At the DD-r2SCANH with spin-orbit coupling level, ordered CdTe0.25Se0.75 (P-43m) shows a computed VBM–CBM gap of 1.55 eV. According to G0W0 with spin-orbit coupling, InGeSe3 (R-3) has a computed VBM–CBM gap of 1.58 eV. At the HSE level, ZnMnTe2 (P-4m2) shows a computed VBM–CBM gap of 2.60 eV. When ZnMnTe2 (alloy, F-43m) is measured, the optical gap is 2.0 eV (UV-vis-NIR absorption edge). According to DD-RSH-CAM with spin-orbit coupling, Li3MoO4 (I-42m) has a computed VBM–CBM gap of 2.73 eV. According to GGA-PBEsol, Hf3ZrC4 (Pm-3m) has a computed VBM–CBM gap of 0.00 eV. According to HSE, Li5NbO5 (P-1) has a computed VBM–CBM gap of 5.52 eV. According to DD-RSH-CAM with spin-orbit coupling, MgCdZn2Se4 (I-4) has a computed VBM–CBM gap of 2.98 eV. At the HSE06+D3 level, Al2SnTe (I-42d) shows a computed VBM–CBM gap of 1.60 eV. At the r²SCAN level, InAlTe3 (Cc) shows a computed VBM–CBM gap of 1.46 eV. At the r²SCAN level, Zn3Ta2O8 (C2/c) shows a computed VBM–CBM gap of 4.32 eV. As measured, it has a band gap of 4.5 eV (powder, UV-Vis diffuse reflectance). At the HSE level, Ba4VN4 (P-1) shows a computed VBM–CBM gap of 0.42 eV. At the r²SCAN level, YFe5Si3 (P4/mmm) shows a computed VBM–CBM gap of 0.00 eV.